Calculated properties

[HISS] orthorhombic Mo₂CoB₂ (space group Immm): cell volume per atom = 9.8 Å³ per atom
[vdW-DF-cx] tetragonal LaCuP (space group I4₁md): cell volume per atom = 19.7 Å³ per atom
[BEEF-vdW] cubic TiCu₃ (space group Pm3̄m): cell volume per atom = 13.8 Å³ per atom
[HSE12] rhombohedral Sb (space group R3̄m): cell volume per atom = 31.2 Å³ per atom [measured: volume 29.96 Å³/atom (4 K, diffraction)]
[r2SCAN+D4] tetragonal NaCl₂ (space group I4/mmm): cell volume per atom = 26.7 Å³ per atom
[r2SCAN] cubic HfPtNiZn (space group F4̄3m), -1% biaxial strain in the (111) plane: cell volume per atom = 14.9 Å³ per atom
[AM05] trigonal NiCuP₂ (space group P3̄m1): cell volume per atom = 12.9 Å³ per atom
[r2SCAN] cubic InN, at 7.5 GPa: cell volume per atom = 14.9 Å³ per atom [measured: InN (P63mc) at ambient pressure: volume 15.39 Å³/atom (diffraction)]
[r2SCAN+D3(BJ)] tetragonal MgSnO₂ (space group I4mm), -0.5% biaxial strain in the (100) plane: cell volume per atom = 16.6 Å³ per atom
[r2SCAN+D4] monoclinic ordered Zn₀.₂Hg₀.₈S₀.₂Se₀.₂Te₀.₆ (space group Cm): cell volume per atom = 30.1 Å³ per atom
[HSE06] cubic RhSn₂ (space group Fm3̄m): cell volume per atom = 21.0 Å³ per atom [measured: RhSn2 (I4/mcm): volume 19.25 Å³/atom (diffraction)]
[CAM-B3LYP] tetragonal CdPbN₂ (space group I4̄2d): cell volume per atom = 16.7 Å³ per atom
[PET-OMAD-S+D3(BJ) (machine-learned potential)] monoclinic ordered K₀.₅Na₀.₅CuTe₀.₂₅Se₀.₇₅ (space group Cm): cell volume per atom = 20.8 Å³ per atom
[HSE06] monoclinic Ag₃Cd₂BiO₆ (space group C2/m): cell volume per atom = 15.8 Å³ per atom
[PET-OMAD-S (machine-learned potential)] monoclinic ScPdAu₄ (space group C2/m): cell volume per atom = 16.7 Å³ per atom
[HSE06] antiperovskite Sc₃InN (space group Pm3̄m), -3.6% uniaxial strain along [110]: cell volume per atom = 17.2 Å³ per atom [measured: unstrained Sc3InN (Pm-3m): volume 17.60 Å³/atom (diffraction)]
[PET-MAD-S 1.6 (machine-learned potential)] tetragonal TaRu₅Si₄ (space group P4/mmm): cell volume per atom = 13.0 Å³ per atom
[PET-OMat-S (machine-learned potential)] trigonal NiAgBi₂ (space group P3̄m1): cell volume per atom = 23.2 Å³ per atom
[HSE06] monoclinic ordered Hg₀.₂₅Zn₀.₇₅Te (space group Cm): cell volume per atom = 30.5 Å³ per atom
[HSE06] orthorhombic V₃Cr₂W₇ (space group Immm), +1.2% biaxial strain in the (100) plane: cell volume per atom = 14.5 Å³ per atom
[TPSS] rhombohedral Sr₂AuP (space group R3̄m): cell volume per atom = 31.8 Å³ per atom
[MS1] LiYSSe (space group R3m): cell volume per atom = 21.9 Å³ per atom
[r2SCAN+SOC] tetragonal YRuIrGa₂ (space group I4̄m2): cell volume per atom = 17.8 Å³ per atom
[BEEF-vdW] monoclinic AlAu (space group Cm): cell volume per atom = 17.3 Å³ per atom